Computed values

| formula | symmetry | case | method | remark | result | measured |
|---|---|---|---|---|---|---|
| tetragonal BST50 | P4/mmm | uniaxial strain ε = -2.4% along [100] | DFT-PBEsol | doubtful | reciprocal of the direction-averaged inverse hole effective mass 1.151 m0 | - |
| ordered MoS1.5Se0.5 | - | 2D form, uniaxial ε = +1.5% along the shortest lattice translation | DFT (r2SCAN) | - | reciprocal of the direction-averaged inverse hole effective mass 2.458 m0; strain energy 2.399 meV per atom; uniaxial stress as force per unit width (positive for tension) 1.784 N/m | - |
| tetragonal LaSiGeTaO8 | I-4m2 | (100) biaxial strain, ε = -1.5% | AM05 | - | reciprocal of the direction-averaged inverse hole effective mass 0.909 m0 | - |
| tetragonal Ga2InP3 | I-4m2 | strained +4.5% in shear between [100] and [001] | DFT-PBEsol | - | reciprocal of the direction-averaged inverse hole effective mass 0.197 m0; strain energy 7.719 meV per atom; shearing stress (τ) 2.522 GPa | - |
| monoclinic titanium tetrachloride | P2/c | with the lattice vectors of ZrCl4 | GLLB-SC | - | reciprocal of the direction-averaged inverse hole effective mass 2.390 m0 | - |
| orthorhombic ordered GaP0.5As0.5 | Pmn21 | (001) biaxial strain, ε = -1% | mBJ | - | reciprocal of the direction-averaged inverse hole effective mass 0.253 m0 | - |
| orthorhombic cesium lead bromide | Pnma | - | DFT (LDA) | - | reciprocal of the direction-averaged inverse hole effective mass 1.296 m0 | hole mass = 0.24 m_e (single crystal, angle-resolved photoelectron spectroscopy) |
| tetragonal HgPb4S5 | I-4m2 | - | TPSS | doubtful | reciprocal of the direction-averaged inverse hole effective mass 0.771 m0 | - |
| Sc5InN6 | C2/m | - | DFT-PBE | - | reciprocal of the direction-averaged inverse hole effective mass 0.550 m0 | - |
| alpha-manganese sulfate | - | (100) biaxial strain, ε = +1.5% | DFT-PBE | - | reciprocal of the direction-averaged inverse hole effective mass 1.269 m0; maximum site-projected spin moment 4.548 Bohr magnetons; strain energy 1.028 meV per atom; average of the two in-plane principal stresses (tension taken as positive) 1.288 GPa | unstrained MnSO4 (orthorhombic, Cmcm): ordered moment = 4.8 μB (for Mn, 4.2 K) |
| AgGaTe2 | I-42d | - | GLLB-SC | - | reciprocal of the direction-averaged inverse hole effective mass 0.141 m0 | - |
| monoclinic W2ZnCdO8 | P2 | strained +1.5% in shear between [001] and [010] | DFT-PBEsol | doubtful | reciprocal of the direction-averaged inverse hole effective mass 1.057 m0 | - |